Calculated properties

Within PBEsol, IrCo3 [Pm-3m] (on the lattice of TiCo3) is found to have a nearest-neighbor distance averaged over all atoms of 2.514 angstrom and a ⟨d⟩ from the Ir site to its 12 NNs of 2.514 angstrom.
δ′-NbN was studied in r²SCAN+SOC, where its mean atomic volume equals 10.7 Å³/atom. In the lab, it shows a volume of 10.55 Å³/atom (diffraction).
Within PBE+D3(BJ), Hf3ZrS5Se3 [Cm] (-0.5% biaxial strain in the (100) plane) is found to have a reciprocal of the direction-averaged inverse hole effective mass of 0.256 m0, a strain energy of 0.521 meV/atom and an average of the two in-plane principal stresses (tension taken as positive) of -0.760 GPa.
Within RPBE, CsBa2PI2 [P-6m2] (on the lattice of CsBa2PBr2) is found to have a CBM effective mass of 0.46 m0.
Within LDA, ordered Bi2Se1.5Te1.5 [Cm, No. 8] is found to have a mean atomic volume of 29.7 Å³/atom.
Within rVV10, GeInSb3S7 [P3m1, No. 156] is found to have a mean atomic volume of 24.0 Å³/atom.
Within LAK, T′-La2CuO4 [I4/mmm, No. 139] (under uniaxial strain of +1.5% in the [100] direction) (remark: doubtful) is found to have an electronic density of states near the Fermi level (within about 0.2 eV) of 0.106 states/eV per atom.
Within r²SCAN, KAlSTe [Pmm2] is found to have a mean atomic volume of 32.2 Å³/atom.
ordered Sn0.3Si0.7 [I-4m2, No. 119] was studied in GFN1-xTB (tight binding), where its mean atomic volume equals 24.9 Å³/atom.
Within revPBE, Ta5MoC3N3 [P3m1] (+1% uniaxial strain along [11-20]) is found to have an electronic density of states near the Fermi level (within about 0.4 eV) of 0.355 states/eV per atom.
Te3MoO12 [Im-3m] was studied in SCAN, where its CBM effective mass equals 0.32 m0.
TiMo3S8 [P-6m2] (-1% biaxial strain in the (0001) plane) was studied in GFN1-xTB (tight binding) (remark: doubtful: it relaxed to a cell whose proportions differ from the given one's by over 8%), where its calculated band gap Eg equals 0.26 eV.
Within PBE, C15 ZrZn2 (remark: without LO-TO splitting) is found to have a highest phonon wavenumber at q = 0 (without LO–TO splitting) of 266 cm⁻¹.
LuNbO4 [P-4m2, No. 115] was studied in SevenNet-l3i5 (machine-learned potential), where its E_form equals -2.92 eV per atom.
Hf2TiS6 [C2/m, No. 12] (under biaxial strain of +2% in the (001) plane, other dimensions fixed) was studied in PBE+D3(BJ) (remark: doubtful), where its CBM effective mass equals 0.77 m0.
Within WC, AuAg2In [Fm-3m, No. 225] (P = 12 GPa) is found to have an electronic density of states near the Fermi level (within about 0.2 eV) of 0.241 states/eV per atom and an avg. Fermi velocity vF of 14.47 10⁵ m/s.
Within PBE+rVV10L, Hf3VCN3 [Amm2, No. 38] (+4.5% [010]/[001] shear strain) is found to have a net spin moment of 0.12 μB/atom.
SnSi4C5 [I-4] (at 6 GPa) was studied in PET-OMat-S (machine-learned potential), where its mean atomic volume equals 11.1 Å³/atom.
Within PBE, SrCrSi2 [I4/mmm] (at 4 GPa) is found to have a mean atomic volume of 19.3 Å³/atom.
AlBNSb [P3m1, No. 156] was studied in revTPSS (remark: doubtful: it includes the strain energy of another functional's geometry), where its E_form equals 0.09 eV per atom.
In2Mn2Ga2O9 [Pbam, No. 55] was studied in PBE+U, where its net spin moment equals 0.40 μB/atom.
Hf2Ti2CN3 [Cm, No. 8] (+1.6% biaxial strain parallel to (001)) was studied in revTPSS, where its electronic density of states near the Fermi level (within about 0.2 eV) equals 0.357 states/eV per atom.
A two-dimensional crystal of W2MoS6 (under an in-plane biaxial strain of +0.5%) was studied in PET-OMat-S+D3(BJ) (machine-learned potential), where its strain energy equals 0.723 meV/atom and its average in-plane stress (tensile positive) equals 0.797 N/m.
Within r²SCAN+rVV10, ordered MoS0.75Te1.25 [Cm, No. 8] (-3.6% uniaxial deformation along [010], cell otherwise fixed) is found to have a CBM effective mass of 0.56 m0.